Within r2SCAN+rVV10, PtSn2HfS8 [P3m1, No. 156] (+3.6% (0001) biaxial strain, out-of-plane dimension fixed) is found to have a median energy of the optical transitions of 4.518 eV, an energy relative to the unstrained cell of 31.41 meV/atom and a mean in-plane stress, positive in tension of 5.997 GPa.

Ga5In2P7 [R3m, No. 160] was studied in DFT (PBEsol), where its volume equals 21.6 Å³ per atom.

CaSc2O4 [Pnma] (+4.5% uniaxial strain along [010]) was studied in r2SCAN meta-GGA, where its volume equals 12.1 Å³ per atom. Experiment gives unstrained CaSc2O4 (Pnma) a volume of 12.20 Å³/atom (diffraction).

In2ZnLi [R-3m, No. 166] was studied in HSE06 hybrid DFT, where its lowest optical phonon at the zone centre (negative if imaginary) equals 36.84 cm⁻¹.